Relaxed structures from a DFT study of Ni on Cd's site in CdSe (P63mc)

They can include metastable forms and reference structures, such as a clean host or a free molecule. Learned potentials proposed many of the starting structures, and made any amorphous part.

A periodic cell (Cd23NiSe24, atomic moments summing to 1.8 μB), relaxed in r2SCAN+rVV10:
48
Lattice="8.6326 0 -7.0431 -4.3163 7.476 -7.0431 4.3163 7.476 7.0431" pbc="T T T"
Cd 6.414 8.757 -10.636
Se 2.139 8.739 -7.953
Se 6.448 8.728 -7.969
Se 4.29 4.979 -7.918
Cd 6.452 6.235 -7.061
Cd 4.397 2.489 -7.016
Cd 2.141 6.242 -7.037
Cd 8.622 9.941 -7.035
Cd 4.304 9.986 -7.038
Se 8.62 2.512 -4.661
Se 4.299 2.485 -4.359
Se -2.136 6.221 -4.36
Se 2.121 6.221 -4.378
Se 6.465 6.242 -4.404
Se 8.668 9.95 -4.376
Se -0.005 9.962 -4.418
Se 4.318 9.969 -4.39
Se 6.482 13.719 -4.419
Cd 6.522 1.279 -3.574
Cd 8.623 4.942 -3.571
Cd 2.139 1.238 -3.459
Cd 4.307 4.998 -3.524
Cd 2.151 8.718 -3.516
Cd 6.49 8.728 -3.509
Cd 0 12.45 -3.528
Cd 4.326 12.473 -3.529
Cd 8.63 12.458 -3.529
Cd -0.003 4.948 -3.421
Cd 10.845 8.755 -3.423
Se 4.291 4.98 -0.869
Se 8.662 5.008 -0.908
Se 2.145 8.667 -0.864
Se 6.533 8.723 -0.859
Se -0.003 12.435 -0.874
Se 4.308 12.451 -0.879
Se 2.002 1.253 -0.792
Se -0.064 4.81 -0.755
Se 11.012 8.87 -0.757
Ni 0.086 2.513 -0.044
Cd 4.253 2.465 -0.032
Cd 2.1 6.17 0.039
Cd 6.474 6.215 -0.007
Cd 10.825 6.305 -0.034
Cd 4.325 9.94 -0.025
Cd 2.152 13.682 0.028
Se 6.475 6.237 2.648
Se 4.335 9.973 2.627
Se 2.154 6.264 2.695

A periodic cell (Cd23NiSe24, charge +2), relaxed in r2SCAN+rVV10 with forces of up to 0.11 eV/Å left:
48
Lattice="8.6326 0 -7.0431 -4.3163 7.476 -7.0431 4.3163 7.476 7.0431" pbc="T T T"
Cd 6.414 8.751 -10.628
Se 6.432 8.745 -7.969
Se 4.295 4.989 -7.912
Se 2.12 8.761 -7.943
Cd 4.406 2.514 -6.998
Cd -2.172 6.22 -7.017
Cd 2.139 6.251 -7.02
Cd 6.447 6.251 -7.046
Cd 8.62 9.946 -7.021
Cd 4.294 10.008 -7.012
Se 8.593 2.561 -4.716
Se -2.153 6.222 -4.352
Se 2.093 6.216 -4.355
Se 6.432 6.259 -4.401
Se -0.03 9.96 -4.424
Se 4.298 9.977 -4.376
Se 8.648 9.955 -4.357
Se 6.466 13.733 -4.422
Se 4.278 2.488 -4.349
Cd 6.479 1.273 -3.555
Cd 8.585 4.988 -3.559
Cd 4.289 5.006 -3.522
Cd 2.136 8.717 -3.514
Cd 6.467 8.74 -3.496
Cd -0.015 12.443 -3.521
Cd 4.302 12.479 -3.519
Cd 8.606 12.468 -3.524
Cd -0.021 4.932 -3.411
Se 4.275 4.992 -0.871
Se 8.645 5.025 -0.905
Se 2.141 8.675 -0.862
Se 6.55 8.731 -0.85
Se 0.003 12.438 -0.87
Se 4.304 12.475 -0.869
Se 1.875 1.308 -0.768
Se -0.061 4.737 -0.685
Se 11.092 8.889 -0.749
Ni 0.053 2.516 -0.003
Cd 4.232 2.5 -0.023
Cd 6.462 6.232 0.011
Cd 10.833 6.273 -0.028
Cd 4.332 9.958 -0.045
Cd 2.116 6.198 0.065
Se 4.322 9.976 2.627
Se 6.452 6.233 2.657
Se 2.141 6.256 2.708
Cd 6.424 8.703 3.573
Cd 2.202 8.758 3.579

A periodic cell (Cd23NiSe24, charge +2, atomic moments summing to 1.7 μB), relaxed in r2SCAN+rVV10 with forces of up to 0.16 eV/Å left:
48
Lattice="8.6326 0 -7.0431 -4.3163 7.476 -7.0431 4.3163 7.476 7.0431" pbc="T T T"
Se 4.301 4.978 -7.921
Se 2.138 8.748 -7.944
Se 6.475 8.701 -7.948
Cd 6.485 6.191 -7.069
Cd 4.379 2.506 -7.003
Ni 8.623 2.494 -7.01
Cd 2.149 6.247 -7.028
Cd -2.186 6.265 -7.007
Cd 4.323 9.98 -7.029
Se 8.637 2.481 -4.66
Se 4.296 2.476 -4.359
Se -2.144 6.214 -4.361
Se 2.128 6.216 -4.377
Se 6.471 6.223 -4.427
Se -0.004 9.963 -4.422
Se 4.317 9.969 -4.389
Se 8.653 9.951 -4.376
Se 6.474 13.715 -4.425
Cd 8.618 4.96 -3.564
Cd -2.173 8.728 -3.555
Cd 2.108 1.256 -3.457
Cd 6.491 1.25 -3.549
Cd 0 4.933 -3.463
Cd 4.31 4.991 -3.535
Cd 2.152 8.714 -3.518
Cd 6.481 8.716 -3.52
Cd 0.004 12.444 -3.523
Cd 4.31 12.469 -3.519
Cd 8.616 12.455 -3.526
Se 4.316 4.995 -0.887
Se 8.656 5.003 -0.912
Se 2.153 8.671 -0.875
Se 6.534 8.724 -0.875
Se 0.012 12.451 -0.878
Se 4.288 12.5 -0.876
Se 1.906 1.383 -0.763
Se 0.007 4.703 -0.778
Se 11.027 8.87 -0.786
Cd 4.33 9.971 -0.056
Cd 4.272 2.508 -0.019
Cd 2.147 6.184 0.038
Cd 6.489 6.232 0.016
Cd 10.834 6.27 -0.024
Cd 0.011 9.951 0.016
Se 4.319 9.965 2.601
Se 2.158 6.238 2.679
Se 6.469 6.253 2.664
Cd 2.196 8.745 3.562

A periodic cell (Cd23NiSe24, charge +4), relaxed in r2SCAN+rVV10:
48
Lattice="8.6326 0 -7.0431 -4.3163 7.476 -7.0431 4.3163 7.476 7.0431" pbc="T T T"
Se 4.31 4.966 -7.953
Se 6.482 8.689 -7.95
Se 2.148 8.756 -7.955
Cd 6.47 6.173 -7.088
Cd 4.361 2.512 -7.008
Ni 8.608 2.483 -7
Cd -2.201 6.256 -7.012
Cd 2.172 6.256 -7.045
Cd 4.329 9.975 -7.026
Se 8.619 2.461 -4.704
Se 6.481 6.211 -4.457
Se 4.293 2.482 -4.371
Se -2.153 6.226 -4.371
Se 2.134 6.222 -4.391
Se -0.006 9.964 -4.425
Se 4.313 9.968 -4.393
Se 8.643 9.957 -4.395
Se 6.466 13.724 -4.433
Cd 6.469 1.246 -3.553
Cd 4.317 4.997 -3.569
Cd 8.625 4.97 -3.563
Cd 8.609 12.46 -3.561
Cd 2.092 1.275 -3.487
Cd 0.004 4.925 -3.535
Cd -2.165 8.732 -3.548
Cd 2.155 8.715 -3.528
Cd 6.484 8.715 -3.54
Cd 0.012 12.446 -3.54
Cd 4.307 12.468 -3.516
Se 4.332 5.001 -0.92
Se 8.651 4.998 -0.922
Se 2.154 8.668 -0.888
Se 6.536 8.716 -0.896
Se 0.007 12.47 -0.896
Se 4.292 12.522 -0.874
Se 1.868 1.462 -0.762
Se 0.043 4.609 -0.811
Se 11.055 8.896 -0.798
Cd 4.328 9.97 -0.092
Cd 4.314 2.541 -0.01
Cd 2.184 6.185 0.025
Cd 6.488 6.233 0.017
Cd 10.826 6.255 -0.017
Cd 0.019 9.957 -0.004
Se 4.296 9.952 2.576
Se 2.163 6.223 2.661
Se 6.47 6.26 2.665
Cd 2.17 8.733 3.517

A periodic cell (Cd23NiSe24, charge +4, atomic moments summing to 1.7 μB), relaxed in r2SCAN+rVV10:
48
Lattice="8.6326 0 -7.0431 -4.3163 7.476 -7.0431 4.3163 7.476 7.0431" pbc="T T T"
Se 6.472 8.693 -7.951
Se 2.145 8.752 -7.952
Se 4.298 4.987 -7.928
Cd 6.493 6.183 -7.07
Cd 4.385 2.514 -6.998
Ni 8.631 2.493 -7.006
Cd -2.19 6.273 -7.001
Cd 2.158 6.262 -7.032
Cd 4.327 9.987 -7.036
Se 8.633 2.491 -4.655
Se 4.292 2.475 -4.356
Se -2.146 6.217 -4.356
Se 2.123 6.218 -4.381
Se 6.467 6.231 -4.431
Se 8.654 9.946 -4.372
Se -0.005 9.96 -4.42
Se 4.312 9.971 -4.391
Se 6.472 13.709 -4.425
Cd 6.486 1.247 -3.559
Cd 8.611 4.97 -3.559
Cd -2.175 8.731 -3.556
Cd 2.103 1.258 -3.469
Cd -0.003 4.923 -3.475
Cd 4.302 4.987 -3.532
Cd 2.144 8.71 -3.516
Cd 6.465 8.713 -3.513
Cd -0.005 12.438 -3.519
Cd 8.61 12.447 -3.53
Cd 4.304 12.467 -3.518
Se 4.325 4.996 -0.885
Se 8.669 5.004 -0.911
Se 2.151 8.664 -0.867
Se 6.542 8.735 -0.868
Se 0.017 12.436 -0.872
Se 4.283 12.509 -0.867
Se 1.908 1.378 -0.763
Se 0.007 4.702 -0.775
Se 11.033 8.871 -0.781
Cd 4.336 9.969 -0.069
Cd 4.282 2.508 -0.024
Cd 2.157 6.175 0.04
Cd 6.498 6.235 0.016
Cd 10.838 6.274 -0.025
Cd 0.011 9.939 0.018
Se 4.316 9.967 2.591
Se 2.156 6.245 2.686
Se 6.465 6.252 2.67
Cd 2.198 8.74 3.557

A periodic cell (Cd23NiSe24, charge -2), relaxed in r2SCAN+rVV10 with forces of up to 0.15 eV/Å left:
48
Lattice="8.6326 0 -7.0431 -4.3163 7.476 -7.0431 4.3163 7.476 7.0431" pbc="T T T"
Cd 4.333 5.007 -10.59
Cd 6.374 8.798 -10.592
Se 4.331 4.956 -7.933
Se 2.136 8.724 -7.937
Se 6.467 8.679 -7.927
Cd 6.59 6.128 -7.116
Cd 2.169 6.218 -7.073
Cd -2.184 6.38 -7.073
Ni 8.616 2.475 -7.034
Cd 4.31 9.953 -7.037
Se 8.635 2.469 -4.721
Se 4.325 2.475 -4.404
Se 2.161 6.221 -4.41
Se 6.515 6.207 -4.436
Se -2.133 6.262 -4.403
Se -0.014 9.973 -4.42
Se 4.323 9.969 -4.383
Se 8.658 9.973 -4.416
Se 6.481 13.724 -4.422
Cd 6.581 1.308 -3.562
Cd 8.659 4.843 -3.573
Cd 4.344 4.979 -3.539
Cd 2.137 8.722 -3.533
Cd 6.504 8.699 -3.545
Cd 4.328 12.485 -3.522
Cd 2.156 1.289 -3.403
Cd -0.005 4.98 -3.432
Cd 10.812 8.727 -3.417
Se 4.307 4.983 -0.881
Se 8.647 4.972 -0.904
Se 2.129 8.682 -0.884
Se 6.48 8.725 -0.891
Se -0.004 12.495 -0.885
Se 4.278 12.483 -0.873
Se 1.895 1.427 -0.78
Se 0.019 4.652 -0.814
Se 11.034 8.874 -0.789
Cd 4.214 2.441 -0.058
Cd 10.773 6.353 -0.061
Cd 2.049 6.139 -0.034
Cd 6.479 6.218 -0.011
Cd 8.721 9.896 -0.035
Cd -0.019 9.987 -0.036
Cd 4.291 9.963 -0.014
Se 2.141 6.246 2.64
Se 4.32 9.974 2.626
Se 6.482 6.272 2.651
Cd 4.313 4.998 3.499

A periodic cell (Cd23NiSe24, charge -1, atomic moments summing to 1 μB), relaxed in r2SCAN+rVV10:
48
Lattice="8.6326 0 -7.0431 -4.3163 7.476 -7.0431 4.3163 7.476 7.0431" pbc="T T T"
Cd 4.323 4.995 -10.574
Cd 6.415 8.754 -10.576
Se 4.3 4.976 -7.918
Se 2.11 8.739 -7.926
Se 6.453 8.698 -7.915
Cd 4.421 2.461 -7.051
Cd 2.138 6.229 -7.054
Cd 6.529 6.168 -7.081
Cd -2.178 6.305 -7.059
Ni 8.629 2.491 -6.981
Cd 4.294 9.975 -7.044
Cd 8.625 9.952 -7.048
Se 8.643 2.492 -4.578
Se 4.313 2.471 -4.389
Se -2.14 6.238 -4.394
Se 2.142 6.218 -4.397
Se 6.484 6.217 -4.409
Se -0.012 9.96 -4.418
Se 4.318 9.968 -4.386
Se 8.658 9.963 -4.39
Se 6.483 13.728 -4.418
Cd 6.542 1.289 -3.547
Cd 8.636 4.909 -3.533
Cd 4.319 4.975 -3.527
Cd 2.144 8.715 -3.521
Cd 6.491 8.708 -3.525
Cd 4.325 12.481 -3.532
Cd 2.143 1.258 -3.431
Cd -0.01 4.965 -3.441
Cd 10.834 8.742 -3.448
Se 4.283 4.97 -0.868
Se 8.657 5.009 -0.871
Se 2.14 8.656 -0.87
Se 6.523 8.723 -0.874
Se -0.001 12.448 -0.882
Se 4.282 12.458 -0.882
Se 1.905 1.333 -0.807
Se -0.045 4.721 -0.817
Se 11.014 8.857 -0.812
Cd 4.181 2.435 -0.046
Cd 2.038 6.129 -0.01
Cd 6.457 6.215 -0.008
Cd 10.823 6.336 -0.045
Cd 4.315 9.94 -0.029
Se 6.47 6.25 2.648
Se 4.334 9.975 2.608
Se 2.139 6.251 2.655
Cd 4.305 4.981 3.503

A periodic cell (Cd23NiSe24, charge +1, atomic moments summing to 2.4 μB), relaxed in r2SCAN+rVV10:
48
Lattice="8.6326 0 -7.0431 -4.3163 7.476 -7.0431 4.3163 7.476 7.0431" pbc="T T T"
Se 4.303 4.974 -7.921
Se 2.136 8.745 -7.947
Se 6.472 8.699 -7.949
Cd 6.487 6.185 -7.071
Cd 4.37 2.498 -7.004
Ni 8.618 2.49 -7.017
Cd 2.147 6.243 -7.036
Cd -2.19 6.267 -7.01
Cd 4.317 9.975 -7.031
Se 8.638 2.484 -4.65
Se 4.299 2.48 -4.356
Se -2.141 6.215 -4.359
Se 2.129 6.221 -4.381
Se 6.472 6.226 -4.425
Se 0 9.964 -4.417
Se 4.319 9.968 -4.388
Se 8.656 9.953 -4.379
Se 6.474 13.713 -4.422
Cd 6.498 1.257 -3.559
Cd 8.624 4.964 -3.567
Cd -2.171 8.731 -3.561
Cd 2.119 1.257 -3.456
Cd 0.005 4.937 -3.465
Cd 4.311 4.996 -3.533
Cd 2.154 8.717 -3.518
Cd 6.486 8.72 -3.521
Cd 0.007 12.449 -3.524
Cd 4.316 12.471 -3.521
Cd 8.62 12.457 -3.528
Se 4.319 4.995 -0.883
Se 8.654 4.995 -0.911
Se 2.15 8.67 -0.87
Se 6.525 8.725 -0.873
Se 0.008 12.453 -0.875
Se 4.286 12.495 -0.871
Se 1.922 1.384 -0.762
Se 0.015 4.715 -0.781
Se 11.003 8.858 -0.78
Cd 4.27 2.505 -0.02
Cd 2.142 6.179 0.035
Cd 6.485 6.229 0.011
Cd 10.822 6.27 -0.026
Cd 0.004 9.951 0.009
Cd 4.323 9.964 -0.047
Se 4.322 9.964 2.611
Se 2.16 6.244 2.68
Se 6.472 6.251 2.666
Cd 2.198 8.748 3.568

A periodic cell (Cd23NiSe24, charge +3, atomic moments summing to 1 μB), relaxed in r2SCAN+rVV10:
48
Lattice="8.6326 0 -7.0431 -4.3163 7.476 -7.0431 4.3163 7.476 7.0431" pbc="T T T"
Cd 6.443 8.737 -10.595
Se 4.279 4.984 -7.915
Se 6.45 8.701 -7.944
Se 2.12 8.752 -7.943
Cd 6.464 6.193 -7.065
Cd 4.352 2.514 -6.991
Ni 8.597 2.497 -7.011
Cd -2.213 6.273 -6.999
Cd 2.134 6.256 -7.025
Cd 8.617 9.949 -7.025
Cd 4.303 9.982 -7.025
Se 8.612 2.492 -4.659
Se 2.106 6.221 -4.368
Se 6.451 6.234 -4.42
Se -0.021 9.967 -4.415
Se 4.297 9.976 -4.38
Se 8.632 9.957 -4.368
Se 6.455 13.717 -4.418
Se 4.271 2.482 -4.345
Se -2.163 6.223 -4.348
Cd 6.466 1.251 -3.55
Cd 8.599 4.97 -3.561
Cd 2.082 1.266 -3.459
Cd -0.02 4.935 -3.464
Cd 4.292 4.998 -3.53
Cd 2.134 8.717 -3.512
Cd 6.46 8.721 -3.511
Cd 10.805 8.75 -3.479
Cd -0.013 12.447 -3.519
Cd 4.293 12.474 -3.512
Cd 8.597 12.459 -3.523
Se 4.302 5 -0.877
Se 8.64 5.004 -0.907
Se 2.129 8.672 -0.862
Se 6.516 8.731 -0.861
Se -0.007 12.448 -0.87
Se 4.263 12.513 -0.86
Se 1.889 1.389 -0.753
Se -0.008 4.712 -0.762
Se 10.992 8.864 -0.773
Cd 4.309 9.976 -0.06
Cd 4.256 2.509 -0.019
Cd 2.134 6.185 0.045
Cd 6.474 6.234 0.02
Cd 10.811 6.265 -0.021
Se 4.293 9.973 2.602
Se 2.139 6.248 2.694
Se 6.452 6.261 2.676

A periodic cell (Cd47NiSe48, atomic moments summing to 1.8 μB), relaxed in r2SCAN+rVV10:
96
Lattice="0 0 14.0861 12.9489 7.476 0 0 14.9521 0" pbc="T T T"
Cd 2.103 6.16 0.025
Cd 6.473 6.227 0.005
Cd 4.334 9.938 0.006
Cd 0.006 9.956 0.009
Cd 8.729 9.973 0.019
Cd 2.152 13.687 0.021
Cd 6.465 13.71 0.007
Cd 10.774 13.7 0.005
Se 12.941 9.986 2.384
Se 4.31 2.493 2.642
Se 10.799 6.242 2.643
Se 2.161 6.227 2.668
Se 6.477 6.231 2.657
Se 0.003 9.968 2.659
Se 4.321 9.966 2.659
Se 8.636 9.977 2.665
Se 2.159 13.705 2.664
Se 6.475 13.711 2.656
Se 10.786 13.717 2.656
Se 8.631 17.453 2.651
Cd 2.1 1.283 3.446
Cd 4.324 4.977 3.535
Cd 8.647 4.997 3.529
Cd 2.16 8.722 3.543
Cd 6.483 8.722 3.541
Cd 10.843 8.755 3.464
Cd 12.94 12.414 3.467
Cd 4.32 12.461 3.539
Cd 8.635 12.471 3.54
Cd 6.466 16.207 3.527
Cd 10.787 16.201 3.534
Cd 12.942 19.938 3.533
Se 2.145 1.257 6.107
Se 0.002 4.969 6.122
Se 10.817 8.735 6.12
Se 4.318 4.981 6.187
Se 8.649 4.995 6.18
Se 2.164 8.712 6.193
Se 6.49 8.728 6.192
Se 4.316 12.459 6.188
Se 8.642 12.459 6.191
Se 6.469 16.206 6.178
Se 10.792 16.192 6.184
Se 12.945 19.941 6.184
Cd 0.01 2.495 7.039
Cd 2.157 13.729 7.039
Cd 6.48 13.71 7.05
Cd 8.634 17.45 7.047
Cd 4.295 2.483 7.052
Cd 2.144 6.212 7.062
Cd 6.481 6.229 7.057
Cd 10.799 6.26 7.063
Cd 0.003 9.969 7.053
Cd 4.324 9.965 7.065
Cd 8.666 9.961 7.061
Cd 10.813 13.695 7.059
Se 0.026 2.497 9.68
Se 2.13 6.21 9.718
Se 6.473 6.228 9.705
Se 10.8 6.277 9.721
Se 8.678 9.946 9.717
Se 0.011 9.967 9.7
Se 4.328 9.956 9.714
Se 2.17 13.719 9.692
Se 6.483 13.704 9.697
Se 10.825 13.691 9.714
Se 4.296 17.428 9.709
Se 8.637 17.453 9.695
Cd 2.142 1.239 10.628
Cd 4.31 4.978 10.572
Cd 8.647 4.997 10.571
Cd 2.163 8.707 10.585
Cd 6.5 8.722 10.585
Cd 0.006 12.466 10.558
Cd 4.32 12.457 10.57
Cd 8.645 12.453 10.561
Cd 6.475 16.201 10.566
Cd 10.795 16.194 10.562
Cd 0.002 4.945 10.668
Cd 10.853 8.758 10.667
Se 4.302 4.978 13.217
Se 8.676 5.035 13.223
Se 2.157 8.669 13.236
Se 6.541 8.731 13.234
Se 0.001 12.446 13.205
Se 4.307 12.446 13.22
Se 8.617 12.463 13.207
Se 6.451 16.212 13.218
Se 10.786 16.191 13.215
Se 2.03 1.254 13.283
Se 11.022 8.87 13.322
Se 12.886 12.287 13.327
Ni 0.109 2.51 14.039
Cd 4.258 2.475 14.075
Cd 10.845 6.318 14.074
Cd 8.627 17.471 14.084

A periodic cell (Cd47NiSe48, charge -1, atomic moments summing to 1 μB), relaxed in r2SCAN+rVV10:
96
Lattice="0 0 14.0861 12.9489 7.476 0 0 14.9521 0" pbc="T T T"
Ni 12.922 9.945 0.068
Se 0.007 2.501 2.467
Se 2.148 6.223 2.645
Se 10.797 6.256 2.636
Se 8.656 9.96 2.643
Se 2.159 13.726 2.641
Se 10.812 13.693 2.636
Se 4.305 17.435 2.638
Se 8.636 17.446 2.648
Se 6.472 6.227 2.652
Se 0.001 9.972 2.652
Se 4.322 9.967 2.652
Se 6.481 13.703 2.653
Cd 2.097 1.286 3.498
Cd 0.005 4.912 3.502
Cd 4.306 4.972 3.517
Cd 8.651 4.998 3.515
Cd 2.159 8.711 3.522
Cd 6.495 8.727 3.519
Cd 10.872 8.77 3.496
Cd -0.001 12.478 3.513
Cd 4.308 12.467 3.52
Cd 8.651 12.452 3.512
Cd 6.464 16.205 3.518
Cd 10.793 16.181 3.516
Se 2.158 1.248 6.153
Se 0.001 4.981 6.155
Se 4.316 4.982 6.176
Se 8.642 4.989 6.172
Se 2.163 8.717 6.178
Se 6.483 8.727 6.175
Se 10.799 8.726 6.153
Se 0.005 12.463 6.171
Se 4.314 12.461 6.177
Se 8.638 12.461 6.171
Se 6.472 16.203 6.175
Se 10.792 16.192 6.173
Cd 0.004 2.492 7.044
Cd 4.305 2.489 7.067
Cd 2.153 6.22 7.064
Cd 6.478 6.231 7.053
Cd 10.799 6.246 7.059
Cd 0.002 9.969 7.052
Cd 4.321 9.967 7.062
Cd 8.651 9.967 7.059
Cd 2.157 13.719 7.065
Cd 6.477 13.707 7.053
Cd 10.801 13.697 7.064
Cd 8.635 17.448 7.054
Se 0.002 2.492 9.674
Se 4.296 2.481 9.714
Se 2.136 6.217 9.713
Se 6.47 6.228 9.703
Se 10.795 6.253 9.706
Se 0.003 9.972 9.703
Se 4.321 9.969 9.714
Se 8.657 9.958 9.707
Se 2.161 13.735 9.715
Se 6.479 13.704 9.704
Se 10.815 13.693 9.716
Se 8.633 17.446 9.707
Cd 4.306 4.979 10.587
Cd 8.642 4.995 10.585
Cd 2.158 8.712 10.591
Cd 6.491 8.724 10.589
Cd 0.004 12.472 10.581
Cd 4.311 12.468 10.591
Cd 8.643 12.453 10.583
Cd 6.468 16.2 10.586
Cd 10.794 16.192 10.585
Cd 2.129 1.267 10.67
Cd 0.001 4.945 10.666
Cd 10.824 8.739 10.657
Se 4.311 4.98 13.23
Se 2.151 8.675 13.238
Se 6.497 8.737 13.234
Se 8.637 12.447 13.227
Se 4.273 12.49 13.238
Se 10.797 16.141 13.234
Se 6.44 16.207 13.232
Se 8.661 19.947 13.232
Se 12.945 19.941 13.226
Se 1.946 1.39 13.288
Se 0.008 4.715 13.289
Se 10.977 8.844 13.278
Cd 4.21 2.457 14.061
Cd 2.074 6.142 14.073
Cd 6.471 6.226 14.083
Cd 10.809 6.338 14.059
Cd 8.728 9.929 14.071
Cd 4.311 9.969 14.082
Cd 10.873 13.609 14.062
Cd 6.475 13.701 14.084
Cd 2.121 13.827 14.066
Cd 8.632 17.434 14.079
Cd 12.946 17.44 14.083

A periodic cell (Cd47NiSe48, charge +1, atomic moments summing to 2.4 μB), relaxed in r2SCAN+rVV10:
96
Lattice="0 0 14.0861 12.9489 7.476 0 0 14.9521 0" pbc="T T T"
Cd 4.268 2.515 0.006
Cd 2.15 6.177 0.024
Cd 6.487 6.239 0.012
Cd 10.834 6.266 0.005
Cd -0.001 9.953 0.012
Cd 4.317 9.966 0.004
Cd 8.685 9.988 0.026
Ni 12.945 9.968 0.01
Cd 2.114 13.739 0.025
Cd 6.46 13.713 0.013
Cd 10.795 13.654 0.004
Se 0.001 2.492 2.38
Se 4.313 2.499 2.645
Se 10.797 6.234 2.645
Se 10.786 13.702 2.645
Se 8.632 17.447 2.646
Se 2.163 6.226 2.66
Se 6.474 6.231 2.657
Se 0 9.97 2.657
Se 4.317 9.968 2.652
Se 8.636 9.975 2.661
Se 2.151 13.704 2.661
Se 6.474 13.707 2.658
Cd 2.143 1.259 3.477
Cd 4.324 4.984 3.547
Cd 8.634 4.986 3.531
Cd 2.158 8.728 3.54
Cd 6.471 8.72 3.541
Cd 10.811 8.732 3.478
Cd 12.945 12.441 3.474
Cd 4.321 12.457 3.543
Cd 8.629 12.468 3.547
Cd 6.475 16.201 3.533
Cd 10.789 16.2 3.533
Cd 12.943 19.931 3.547
Se 2.146 1.254 6.124
Se 0 4.97 6.121
Se 10.805 8.73 6.123
Se 4.316 4.982 6.193
Se 8.644 4.989 6.178
Se 2.162 8.711 6.186
Se 6.481 8.73 6.186
Se 4.306 12.461 6.188
Se 8.635 12.461 6.193
Se 6.464 16.206 6.18
Se 10.789 16.186 6.18
Se 12.947 19.938 6.193
Cd 0.002 2.493 7.024
Cd 6.481 6.233 7.049
Cd -0.001 9.962 7.048
Cd 6.469 13.711 7.049
Cd 8.632 17.445 7.05
Cd 4.298 2.486 7.06
Cd 2.145 6.216 7.053
Cd 10.794 6.25 7.057
Cd 4.316 9.967 7.066
Cd 8.652 9.963 7.052
Cd 2.153 13.725 7.053
Cd 10.806 13.693 7.058
Se 0.004 2.492 9.668
Se 4.286 2.475 9.718
Se 2.13 6.214 9.713
Se 6.473 6.23 9.698
Se 10.79 6.264 9.716
Se 0.001 9.969 9.697
Se 4.317 9.967 9.718
Se 8.659 9.95 9.712
Se 2.16 13.736 9.711
Se 6.475 13.705 9.698
Se 10.821 13.689 9.716
Se 8.632 17.444 9.704
Cd 2.121 1.261 10.626
Cd 0.004 4.941 10.624
Cd 4.314 4.984 10.551
Cd 8.635 4.988 10.57
Cd 2.155 8.715 10.577
Cd 6.482 8.721 10.578
Cd 10.826 8.746 10.618
Cd 0 12.461 10.551
Cd 4.313 12.464 10.577
Cd 8.634 12.458 10.551
Cd 6.47 16.199 10.57
Cd 10.792 16.194 10.568
Se 4.323 4.994 13.203
Se 8.668 5.015 13.223
Se 2.152 8.676 13.229
Se 6.52 8.741 13.23
Se 0.002 12.448 13.203
Se 4.276 12.486 13.23
Se 8.618 12.463 13.203
Se 6.435 16.216 13.223
Se 10.794 16.156 13.222
Se 1.937 1.374 13.32
Se 0.003 4.731 13.317
Se 11.007 8.851 13.314
Cd 8.631 17.448 14.085

A periodic cell (Cd23NiSe24, atomic moments summing to 1.8 μB), relaxed in r2SCAN+rVV10:
48
Lattice="8.6326 0 -7.0431 -4.3163 7.476 -7.0431 4.3163 7.476 7.0431" pbc="T T T"
Cd 4.312 4.991 -10.571
Cd 6.432 8.763 -10.631
Se 2.168 8.739 -7.958
Se 6.472 8.699 -7.967
Se 4.288 4.991 -7.918
Cd 6.497 6.181 -7.078
Cd 8.618 9.972 -7.052
Cd 4.3 2.509 -7.012
Cd -2.171 6.271 -7
Cd 2.138 6.25 -7.034
Cd 4.333 9.968 -7.036
Se 8.614 2.494 -4.654
Se 4.301 2.491 -4.362
Se 2.127 6.215 -4.376
Se 6.482 6.228 -4.419
Se 0.014 9.975 -4.406
Se 4.316 9.975 -4.388
Se 8.648 9.965 -4.392
Se 6.477 13.716 -4.425
Se -2.128 6.224 -4.347
Cd 6.519 1.274 -3.581
Cd 8.633 4.931 -3.576
Cd 4.32 4.997 -3.529
Cd 2.159 8.709 -3.507
Cd 6.484 8.715 -3.529
Cd 0.017 12.465 -3.521
Cd 4.323 12.476 -3.515
Cd 2.141 1.26 -3.445
Cd 0.003 4.929 -3.426
Cd 10.805 8.749 -3.436
Se 4.32 5.006 -0.873
Se 8.653 4.989 -0.91
Se 2.126 8.655 -0.857
Se 6.47 8.735 -0.879
Se 0 12.481 -0.865
Se 4.289 12.478 -0.866
Se 2.075 1.316 -0.79
Se -0.037 4.731 -0.763
Se 10.91 8.891 -0.759
Ni 0.044 2.406 -0.048
Cd 4.329 2.504 -0.019
Cd 2.101 6.144 0.029
Cd 6.493 6.238 0.005
Cd 10.797 6.312 -0.039
Cd 4.282 9.965 -0.019
Se 4.316 9.954 2.635
Se 2.16 6.255 2.686
Se 6.485 6.26 2.658

A periodic cell (Cd23NiSe24, charge +1, net moment 3 μB), relaxed in HSE06:
48
Lattice="8.6326 0 -7.0431 -4.3163 7.476 -7.0431 4.3163 7.476 7.0431" pbc="T T T"
Cd 4.319 4.983 -10.565
Se 2.14 8.741 -7.958
Se 4.299 4.986 -7.911
Se 6.466 8.688 -7.949
Ni 8.57 2.444 -7.063
Cd 6.503 6.178 -7.069
Cd 6.487 13.693 -7.052
Cd 4.305 2.52 -6.994
Cd 2.137 6.245 -7.039
Cd -2.186 6.28 -7.002
Cd 8.625 9.945 -7.044
Cd 4.32 9.956 -7.037
Se 8.671 2.514 -4.62
Se 4.311 2.487 -4.355
Se -2.127 6.214 -4.353
Se 2.137 6.22 -4.385
Se 6.475 6.236 -4.416
Se 0.009 9.973 -4.411
Se 4.321 9.982 -4.391
Se 8.648 9.966 -4.393
Se 6.489 13.72 -4.411
Cd 6.532 1.273 -3.57
Cd 8.623 4.965 -3.569
Cd -2.165 8.728 -3.56
Cd 4.319 5.001 -3.534
Cd 2.165 8.712 -3.52
Cd 6.486 8.722 -3.529
Cd 0.022 12.455 -3.517
Cd 4.324 12.479 -3.515
Cd 2.134 1.264 -3.442
Cd 0.02 4.939 -3.446
Se 4.322 4.997 -0.877
Se 8.634 4.977 -0.911
Se 2.145 8.673 -0.871
Se 6.495 8.722 -0.879
Se 0.007 12.451 -0.866
Se 4.275 12.492 -0.87
Se 1.995 1.359 -0.771
Se 0.025 4.767 -0.771
Se 10.852 8.778 -0.827
Cd 4.3 2.509 -0.012
Cd 2.155 6.188 0.039
Cd 6.492 6.235 0.018
Cd 4.311 9.975 -0.041
Se 4.332 9.966 2.617
Se 2.17 6.242 2.682
Se 6.48 6.263 2.665
Cd 2.188 8.749 3.528
